DFT results

NiAs-type MoN (No. 194), under biaxial strain of -0.75% in the (11-20) plane by CHGNet 0.3.0 (machine-learned potential) → cell volume per atom 10.2 Å³/atom; vs experimental value: unstrained MoN (P63mc): volume 10.01 Å³/atom (diffraction)
CoAgGa (P3m1), spins ferromagnetic by PBE → cell volume per atom 14.8 Å³/atom
Zn3S2Se (No. 21), ε_[010] = -2.4%, uniaxial by Stillinger-Weber (force field) (remark: doubtful: it relaxed to a cell whose proportions differ from the given one's by over 8%) → cell volume per atom 19.3 Å³/atom
ordered Hf0.5Zr0.5N (No. 43) by PBEsol → cell volume per atom 11.6 Å³/atom
TaNb3C2N2 (No. 6) by r2SCAN → cell volume per atom 11.2 Å³/atom
CsNaMnF6 (No. 216) by PBE+U → cell volume per atom 17.7 Å³/atom
As2Sb2SeTe5 (No. 6) by PET-MAD-S 1.6 (machine-learned potential) → cell volume per atom 30.8 Å³/atom
TiSnAs2S2 (No. 44) by optB88-vdW → cell volume per atom 21.2 Å³/atom
Ta5Ge3 (No. 140) by PBE → cell volume per atom 16.8 Å³/atom
Hg2GeSe4 (No. 82), under biaxial strain of +0.5% in the (100) plane by PBEsol → cell volume per atom 26.2 Å³/atom; vs experimental value: unstrained Hg2GeSe4 (I-4): volume 25.93 Å³/atom (diffraction)
TiNb2N3 (C2/m), +1% biaxial strain in the (001) plane by PBEsol → cell volume per atom 10.2 Å³/atom
Li2PdI6 (I4/mmm), at 0.5 GPa by PBE → cell volume per atom 35.5 Å³/atom
ordered In0.625Al0.375N (No. 12), ordered C2/m structure with 50% unlike-atom pairs by PBEsol → cell volume per atom 11.0 Å³/atom
K2SnCl6 (No. 225), ε_[110] = +1.2%, uniaxial by PW91 → cell volume per atom 29.9 Å³/atom; vs experimental value: unstrained K2SnCl6 (Fm-3m): volume 27.45 Å³/atom (diffraction)
Cd2Zn3SeTe4 (No. 160), P = 0.5 GPa by r2SCAN → cell volume per atom 29.6 Å³/atom
SnGe5Se6 (Pm) by PBEsol → cell volume per atom 22.8 Å³/atom
MgZn5O6 (No. 146), under biaxial strain of +2% in the (0001) plane by PBEsol → cell volume per atom 12.1 Å³/atom
InGaAl2N4 (I-4) by PET-MAD-S 1.6 (machine-learned potential) → cell volume per atom 11.8 Å³/atom
Ta2O5 (No. 55), under biaxial strain of -1.2% in the (010) plane by LDA → cell volume per atom 16.4 Å³/atom; vs experimental value: unstrained Ta2O5 (Pmmm): volume 12.73 Å³/atom (diffraction)
CdZnSSe (No. 156), under biaxial strain of +1% in the (0001) plane by PBE → cell volume per atom 25.2 Å³/atom
YTaO4 (No. 31) by r2SCAN → cell volume per atom 21.9 Å³/atom; vs experimental value: YTaO4 (P2/c): volume 12.25 Å³/atom (diffraction)
Al7PAs6 (No. 44), under biaxial strain of +1% in the (001) plane by PET-OMat-S (machine-learned potential) → cell volume per atom 23.4 Å³/atom
HfWTi2O8 (No. 6) by PBEsol → cell volume per atom 11.1 Å³/atom
AlH3 (R-3c) by PBEsol → cell volume per atom 8.0 Å³/atom; vs experimental value: AlH3 (Pnnm): volume 9.52 Å³/atom (293 K, diffraction)
In3Ga5Te3Se5 (No. 156) by PET-OMat-S+D3(BJ) (machine-learned potential) → cell volume per atom 28.2 Å³/atom
HfZr2N3 (No. 164), under biaxial strain of +2% in the (0001) plane by SevenNet-0 (machine-learned potential) → cell volume per atom 12.3 Å³/atom
LiAgH2O2 (No. 28), P = 6 GPa by LDA → cell volume per atom 7.6 Å³/atom
Mo2Se3Te (P3m1), -1.5% biaxial strain in the (0001) plane by PBE+D3(BJ) → cell volume per atom 20.3 Å³/atom
Y2Ga3N5 (No. 139) by PBE → cell volume per atom 12.3 Å³/atom
MoO3 (No. 40) by PBE+D3(BJ) → cell volume per atom 15.5 Å³/atom; vs experimental value: MoO3 (Pnma): volume 12.68 Å³/atom (diffraction)
Sn5Ge11 (Pm), +1.6% biaxial strain in the (001) plane by r2SCAN → cell volume per atom 27.3 Å³/atom
LiInS2 (No. 33) by MACE-MPA-0 (machine-learned potential) → cell volume per atom 23.6 Å³/atom; vs experimental value: volume 22.43 Å³/atom (diffraction)